Computed values

PBEsol+D3(BJ) predicts that CaSn2Sb (P4/mmm) (remark: doubtful) has a mean Fermi velocity of 6.879 10⁵ m/s.
r2SCAN gives Ba2Mn2FeCoP4 (C222) (remark: without LO-TO splitting) a top optical phonon of 431 cm⁻¹.
HISS predicts that NiAs-type AlAs (P63/mmc) has a volume of 17.7 Å³ per atom. When AlAs (F-43m) is measured, the volume is 22.67 Å³/atom (diffraction).
HSE12 predicts that Ta3Mo2Co (P4/mmm) has a density of states within about 0.2 eV of the Fermi level of 0.499 states/eV per atom.
LDA gives TlHI2 (C2/c) a bulk modulus of 16 GPa.
vdW-DF-C09 gives CSe (P213) a volume of 21.2 Å³ per atom.
HSE06 gives V4WCr (P4/mmm) a density of states within about 0.4 eV of the Fermi level of 0.957 states/eV per atom.
r2SCAN gives Ta4CP (C2/m) (remark: without LO-TO splitting) a top optical phonon of 591 cm⁻¹.